hexagonal TaSiC₂ (space group #186), (0001) in-plane biaxial strain of +2.4% by PBEsol → volume per atom 13 A^3/atom
NiCuAl (space group F-43m) by LDA → volume per atom 13 A^3/atom
monoclinic InAuS₃ (space group #15), (100) in-plane biaxial strain of +2.4% by PET-OMAD-S (machine-learned potential) → volume per atom 22 A^3/atom
Cu2PdSn (space group Fm-3m) by WC → volume per atom 15 A^3/atom
monoclinic Ge₃C (space group #11) by GFN1-xTB (tight binding) → volume per atom 19 A^3/atom
monoclinic Li₂GaAlO₄ (space group #12), (001) in-plane biaxial strain of +2% by PBE → volume per atom 9 A^3/atom
PbAl2ZrO6 (space group I-42m), at 15 GPa by r²SCAN → volume per atom 10 A^3/atom
trigonal Ta₂NbTiN₄ (space group #156) by PBEsol → volume per atom 10 A^3/atom
rhombohedral SnGe₅Si₂ (space group #160), (0001) in-plane biaxial strain of +0.75% by LDA → volume per atom 23 A^3/atom
cubic PbLaNi₂S₆ (space group #225) by PET-OMat-S (machine-learned potential) → volume per atom 19 A^3/atom
cubic Al₄AsN₃ (space group #215) by PBEsol → volume per atom 13 A^3/atom
hexagonal AlBN₂ (space group #189) by LDA → volume per atom 11 A^3/atom
cubic GaP by PBE+D3(BJ) → volume per atom 21 A^3/atom; vs measured: volume = 20.24 Å³/atom (diffraction)
rhombohedral HgZnAsBr (space group #160) by LDA → volume per atom 28 A^3/atom
cubic Ca₂TiPbO₆ (space group #225) by MACE-MPA-0 (machine-learned potential) → volume per atom 14 A^3/atom
CsI (space group Fm-3m) by r²SCAN → volume per atom 59 A^3/atom; vs measured: CsI (Pm-3m): volume = 47.62 Å³/atom (diffraction)
rhombohedral CuNiSeTe (space group #160), at 8 GPa by PET-MAD-S 1.6 (machine-learned potential) → volume per atom 17 A^3/atom
hexagonal WP (space group #187) by PBEsol → volume per atom 14 A^3/atom; vs measured: WP (Pnma): volume = 14.39 Å³/atom (diffraction)
tetragonal Li₂BiNbSe₆ (space group #83), at 1 GPa by CHGNet 0.3.0 (machine-learned potential) → volume per atom 27 A^3/atom
rhombohedral Hf₄WC₅ (space group #166), under uniaxial strain of +0.8% in the [0001] direction by PET-MAD-S 1.6 (machine-learned potential) → volume per atom 12 A^3/atom
AuInSSe (space group Pmm2) by PBE+D3(BJ) → volume per atom 22 A^3/atom
monoclinic Ag₂Cu₃Al₃ (space group #12), at 2 GPa by PET-OMat-S (machine-learned potential) → volume per atom 14 A^3/atom
orthorhombic MoWO₅ (space group #38) by PBEsol → volume per atom 13 A^3/atom
h-BN, under uniaxial strain of +2% in the [0001] direction by LDA → volume per atom 9 A^3/atom; vs measured: unstrained BN (P63/mmc): volume = 9.04 Å³/atom (diffraction)
hexagonal HfMoN₂ (space group #187), (0001) in-plane biaxial strain of -4.5% by PBEsol → volume per atom 12 A^3/atom
trigonal B₂NAs (space group #156) by GFN1-xTB (tight binding) → volume per atom 10 A^3/atom
rhombohedral Ga₂O₃ (space group #148) by GFN1-xTB (tight binding) → volume per atom 11 A^3/atom; vs measured: Ga2O3 (C2/m): volume = 10.44 Å³/atom (273 K, diffraction)
tetragonal Ga₅P₄As (space group #119) by AM05 → volume per atom 21 A^3/atom
monoclinic LiNbO₃ (space group #12) by LDA → volume per atom 11 A^3/atom; vs measured: LiNbO3 (R3c): volume = 10.61 Å³/atom (293 K, diffraction)
trigonal NiZnSn₂ (space group #164), at 2.5 GPa by LDA → volume per atom 18 A^3/atom
orthorhombic NbWO₄ (space group #65), under uniaxial strain of -2.4% in the [100] direction by PBEsol → volume per atom 11 A^3/atom
monoclinic In₂Ga₂SbBi₃ (space group #6), (001) in-plane biaxial strain of -3.6% by MACE-MPA-0 (machine-learned potential) → volume per atom 29 A^3/atom